Calculated properties

With HSE, we obtain for a two-dimensional structure of Bi2Te2S a calculated E_gap of 1.47 eV.

Calculations on LaAlH6 [R-3m] (-0.5% equibiaxial strain in (0001)) with GW (G0W0@PBE) yield a calculated E_gap of 3.82 eV.

Calculations on Li2MnCoAs2 [P-4m2] (+1.2% equibiaxial strain in (001)) with GGA-PBE (remark: doubtful) yield a calculated E_gap of 0.00 eV.

Calculations on NbW4 [R-3m] with GGA-PBEsol yield a calculated E_gap of 0.00 eV.

With r²SCAN, we obtain for BiPb2SbO6 [P4/mmm] (at a pressure of 4 GPa) a calculated E_gap of 0.00 eV.

With GGA-PBE, we obtain for tungsten dinitride [P63/mmc] a calculated E_gap of 1.22 eV.

With HSE, we obtain for Ba3ZrOsO7 [I4mm] a calculated E_gap of 0.00 eV.

Calculations on KBe2BO3F2 [R-3c] (uniaxial strain ε = -1.2% along [0001]) with GGA-PBEsol yield a calculated E_gap of 6.23 eV. In the lab, unstrained KBe2BO3F2 (R32) shows an optical gap of 8.43 eV (UV absorption edge).

With PW91, we obtain for hcp Li [P63/mmc] a calculated E_gap of 0.00 eV. Measurements on Li (phase not stated) find a band gap of 0 eV (a metal, no gap).

With HSEsol, we obtain for ScPb2NbO6 [Amm2] a calculated E_gap of 3.81 eV. Experimentally, ScPb2NbO6 (alloy, Pm-3m) has a band gap of 3.2 eV (optical absorption edge).

With GGA-PBEsol, we obtain for Zn2SiGeP4 [Pc] (+3.6% biaxial strain in the (010) plane, other dimensions held) a calculated E_gap of 0.79 eV.

Calculations on MgHgZnTe3 [P3m1] with GGA-PBE yield a calculated E_gap of 0.35 eV.

With PBE0@PBE, we obtain for osmium sesquisilicide [Pbcn] (+3% biaxial strain parallel to (001), zero out-of-plane strain) a calculated E_gap of 2.49 eV. As measured, unstrained Os2Si3 (Pbcn) has a band gap of 2.3 eV (direct, approximate).

With LDA, we obtain for ZnBi2SnO6 [R3] (+1.5% uniaxial strain along [11-20]) a calculated E_gap of 2.89 eV.

Calculations on Ge2As2STe4 [R3m] (+2% equibiaxial strain in (0001)) with vdW-DF-cx yield a calculated E_gap of 0.34 eV.

Calculations on Cs2Au2I3Cl3 [Fmm2] with HSE06@PBE yield a calculated E_gap of 1.06 eV.